Simulation summary

Ca3AsCl3 [Pm-3m] / an optimally tuned hybrid (PBE-based, with a spin-orbit correction) / theoretical excess of the least direct gap over the band gap, by the optimally tuned hybrid: 0.00 eV
SrO2H2 [P6_3mc, #186] / HSE / theoretical least direct gap: 5.44 eV
alpha-TeO2 [P4_12_12, #92] / diffusion Monte Carlo on cohesion (with LDA's fixed nodes) / cohesive energy by diffusion Monte Carlo: 3.54 eV per atom; vs measured: cohesive energy 3.495 eV per atom
CuBr [P4_2/mnm, #136], NSP calculation / r²SCAN / density: 5.15 g/cm³ / cohesive energy: 2.93 eV/atom; vs measured: CuBr (F-43m): cohesive energy 2.9 eV per atom; CuBr (zincblende, F-43m): density 5.169 g/cm³ (single crystal, 300 K, X-ray density)
BaThO3 [Imma] / HSE / theoretical least direct gap: 5.12 eV / density: 7.61 g/cm³; vs measured: BaThO3 (perovskite type): density 7.68 g/cm³ (X-ray cell volume)
SrFe2O4 [Ima2] / r2SCAN+U / net magnetic moment: 0.0 μB/atom
Pb2SiO3Cl2 [I4/m, #87] / r2SCAN+rVV10 / net magnetic moment: 0.0 μB/atom
BiAgTe2 [R-3m, #166] / HSE / theoretical band gap: 0.3 eV; vs measured: BiAgTe2 (rocksalt (B1), Fm-3m): band gap 0.3 eV
Ce2CN4 [P-3m1, #164] / r2SCAN+rVV10 / bulk modulus: 126 GPa
MnNiRb2Br6 [Fm-3m, #225], compare: mixture / LDA against the same mixture / energy in LDA above the mixture of its competing phases: -9 meV per atom
Ru2LaRbO6 [R32, #155] / r²SCAN / largest atomic moment: 1.10 μB / magnetisation: 0.38 T / size of the spin polarisation at Fermi level: 100 % / lead of parallel spins over the best other order: 54 meV per magnetic atom
SnCo4Ti3Si2 [P3m1, #156] / r²SCAN / density: 6.66 g/cm³ / energy above competing phases: 42 meV/atom / cohesive energy: 5.14 eV/atom
Ta2RuOs [I4/mmm] / GGA-PBE / density: 16.82 g/cm³ / cohesive energy: 8.15 eV/atom / states at Fermi level: 0.93 per eV per atom
PdCu2Cl4 [P-1, #2] / HSEsol / net magnetic moment: 0.0 μB/atom
VLi2NaO4 [Pmn2_1, #31] / r²SCAN / density: 2.73 g/cm³ / energy above competing phases: -3 meV/atom / cohesive energy: 5.02 eV/atom
Fe3Co2O6 [C2/m, #12] / r²SCAN / net magnetic moment: 0.0 μB/atom
Sn3Co2Cs2O10 [C2/m, #12] / r²SCAN / bulk modulus: 129 GPa
MnV6O7 [P-3m1] / r2SCAN+U / net magnetic moment: 0.0 μB/atom
rock salt BaO [Fm-3m, #225] / r²SCAN / density: 5.98 g/cm³ / cohesive energy: 5.20 eV/atom; vs measured: density 6.001 g/cm³ (rock salt, 296 K, X-ray density), cohesive energy 5.04 eV per atom (with the zero-point motion left in, extrapolated to 0 K, from enthalpies of formation and atomisation)
NiMg2H4 [I-42m, #121] / r²SCAN / volume: 10 Å³/atom; vs measured: NiMg2H4 (C2/m): volume 9.81 Å³/atom (diffraction)
Mn2RuGe [P4/mmm] / r²SCAN / formation energy: -0.2 eV/atom
ScNi2Sn [P63/mmc] / the RPA on formation and cohesion (on PBEsol's orbitals) (remark: from white Sn) / formation energy by the RPA: -0.57 eV per atom
LuSiF7 [P2_1, #4] / HSE / theoretical least direct gap: 10.14 eV
FeCoBi2O6 [P4mm, #99] / r2SCANh / formation energy: -1.4 eV/atom